antifluorite Mg2Ge [Fm-3m] / BEEF-vdW / mean atomic volume: 22.2 Å³ per atom
spinel CuRh2S4 [Fd-3m] / vdW-DF2 / mean atomic volume: 18.9 Å³ per atom [expt.: volume 16.76 Å³/atom (diffraction)]
A15 Zr3Au [Pm-3n] / r²SCAN+D3 / mean atomic volume: 20.5 Å³ per atom [expt.: volume 20.64 Å³/atom (diffraction)]
rhombohedral CuSiO3·H2O [No. 148] / AM05 / mean atomic volume: 10.0 Å³ per atom [expt.: volume 9.99 Å³/atom (diffraction)]
Ca3ZrSi2O9 [P21/c] / HSE06+D3 / mean atomic volume: 12.7 Å³ per atom [expt.: volume 13.05 Å³/atom (diffraction)]
Ba2NiWO6 [Fm-3m] / vdW-DF-cx / mean atomic volume: 12.9 Å³ per atom [expt.: volume 13.12 Å³/atom (diffraction)]
stolzite (PWO) / optB88-vdW / mean atomic volume: 15.3 Å³ per atom [expt.: volume 14.87 Å³/atom (1 K, diffraction)]
tetragonal yttrium orthovanadate [No. 141] / PBE0 / mean atomic volume: 13.2 Å³ per atom [expt.: volume 13.28 Å³/atom (diffraction)]
L12 PtFe3 / revTPSS / mean atomic volume: 12.5 Å³ per atom [expt.: volume 14.49 Å³/atom (diffraction)]
β-Ga2O3 [C2/m] / PBE+D3 / mean atomic volume: 10.8 Å³ per atom [expt.: volume 10.44 Å³/atom (273 K, diffraction)]
monoclinic SnGa4S7 [No. 7] / r²SCANh / mean atomic volume: 23.4 Å³ per atom [expt.: volume 22.91 Å³/atom (293 K, diffraction)]
B2 HfCo [Pm-3m] / r²SCAN0 / mean atomic volume: 16.5 Å³ per atom [expt.: volume 15.84 Å³/atom (diffraction)]
monoclinic CsSbS2 [No. 14] / SCAN / mean atomic volume: 33.3 Å³ per atom [expt.: volume 32.64 Å³/atom (diffraction)]
wolframite-type zinc tungstate / HSE06+D3 / mean atomic volume: 10.8 Å³ per atom [expt.: volume 11.07 Å³/atom (293 K, diffraction)]
orthorhombic GeS [Pnma] / LAK / mean atomic volume: 24.6 Å³ per atom [expt.: volume 20.48 Å³/atom (diffraction)]
Heusler SnVNi2 / revPBE / mean atomic volume: 14.2 Å³ per atom [expt.: volume 13.74 Å³/atom (diffraction)]
Na2ZnSn2S6 [Fdd2] / rev-vdW-DF2 / mean atomic volume: 25.4 Å³ per atom [expt.: volume 25.28 Å³/atom (293 K, diffraction)]
rock-salt cesium hydride / HSE06 / mean atomic volume: 32.8 Å³ per atom [expt.: volume 32.40 Å³/atom (diffraction)]
orthorhombic iron oxychloride [No. 59] / r²SCANh / mean atomic volume: 16.9 Å³ per atom [expt.: volume 16.47 Å³/atom (diffraction)]
hexagonal Al5Co2 [No. 194] / vdW-DF2 / mean atomic volume: 14.4 Å³ per atom [expt.: volume 13.67 Å³/atom (diffraction)]
Tb3Fe5O12 garnet / vdW-DF2 / mean atomic volume: 12.7 Å³ per atom [expt.: volume 12.02 Å³/atom (diffraction)]
parawollastonite-type cadmium metasilicate / LAK / mean atomic volume: 13.0 Å³ per atom [expt.: volume 12.62 Å³/atom (293 K, diffraction)]
orthorhombic ZnYCsSe3 [No. 63] / PBEsol / mean atomic volume: 29.2 Å³ per atom [expt.: volume 29.82 Å³/atom (153 K, diffraction)]
monoclinic MoO2 [P21/c] / BEEF-vdW / mean atomic volume: 11.3 Å³ per atom [expt.: volume 10.96 Å³/atom (diffraction)]